We ran vdW-DF-cx on Ir3La (space group R-3m) (at 8 GPa) and found that its atomic volume is 17.7 Å³ per atom.
When Ti2HfO6 (space group I4/mmm) is calculated with GGA-PBEsol, the atomic volume is 9.6 Å³ per atom.
We ran GGA-PBEsol on Zr3HfSe8 (space group P1) and found that its computed band-gap energy is 0.20 eV.
When InBNSb (space group P3m1) (on the lattice of InBNAs) is calculated with MACE-MPA-0 (machine-learned potential), the elastic tensor component C11 is 155.0 GPa, the elastic tensor component C12 is 117.5 GPa, the elastic tensor component C13 is 155.3 GPa, the elastic tensor component C33 is 311.7 GPa and the elastic tensor component C44 is 0.90 GPa.
We ran GGA-PBEsol on NiFeMn (space group Imm2) (-1.2% biaxial strain in the (001) plane) (remark: doubtful) and found that its distance from manganese to the furthest atom in its first coordination sphere is 2.515 Å and its strain perpendicular to the (001) plane is 0.823 %.
We ran GGA-PBE on IrRu (space group P4/mmm) (+2.25% shear strain between [001] and [110]) and found that its N(E) within ~0.2 eV of EF is 0.941 states/eV per atom, its mean Fermi velocity ⟨vF⟩ is 6.655 10⁵ m/s, its elastic strain energy is 6.088 meV per atom and its shear stress component is 6.106 GPa.
In experiments on TiSnPb2O6 (alloy, P4mm), the static permittivity is 941 (298 K, capacitance bridge). When TiSnPb2O6 (space group Amm2) is calculated with GGA-PBE, the εs is 32.8.
Experimentally, MnPd (P4/mmm) has a volume of 14.84 Å³/atom (diffraction). We ran RPBE on MnPd (space group P-6m2) (remark: not the ground state) and found that its atomic volume is 15.9 Å³ per atom.
We ran GGA-PBEsol on In4BSc3N8 (space group P3m1) and found that its hole effective mass (harmonic mean over directions) is 0.490 m_e.
We ran MACE-MPA-0 (machine-learned potential) on GeTiCSn (space group R3m) (remark: doubtful: it includes the strain energy of another functional's geometry) and found that its E_form is 0.23 eV/atom.
We ran DFT-LDA on a 2D sheet of BiSb3S6 (+0.8% biaxial strain in its plane) (remark: doubtful) and found that its minimum first-shell distance around S is 2.527 Å.
We ran GGA-PBE on NbBiBa2O6 (space group P4/mmm) (remark: without LO-TO splitting) and found that its highest phonon wavenumber at q = 0 (without LO–TO splitting) is 674 cm^-1.
When unstrained AlAs (F-43m) is measured, the volume is 22.67 Å³/atom (diffraction). We ran DFT-LDA on wurtzite AlAs (space group P63mc) (-0.75% uniaxial strain along [1-100]) and found that its atomic volume is 22.4 Å³ per atom.
When NbHfCSi (space group R3m) is calculated with GGA-PBE (remark: doubtful: it includes the strain energy of another functional's geometry), the E_form is -0.57 eV/atom.
We ran GGA-PBE on Cd2SSe (space group R-3m) and found that its crystal density is 6.293 g cm⁻³, its average nearest-neighbour interatomic distance is 2.791 Å, its a is 3.969 Å, its cell length c is 19.48 Å and its mean bond length between the Cd site and its 6 nearest neighbours is 2.809 Å.
When InLiTl2Cl6 (space group P-3m1) (-1% uniaxial strain along [0001]) is calculated with GGA-PBE, the ⟨ε⊥⟩ is 0.003 %.